DFT results

With DFT-PBEsol, we obtain for wurtzite aluminum arsenide an atomic volume of 22.9 Å3/atom. Experimentally, AlAs (F-43m) has a volume of 22.67 Å³/atom (diffraction).
Calculations on MgZnSSe (No. 156) ((0001) biaxial strain, ε = +3%) with PET-OMat-S (machine-learned potential) yield a strain energy of 12.03 meV per atom and an average in-plane stress (tensile positive) of 2.618 GPa.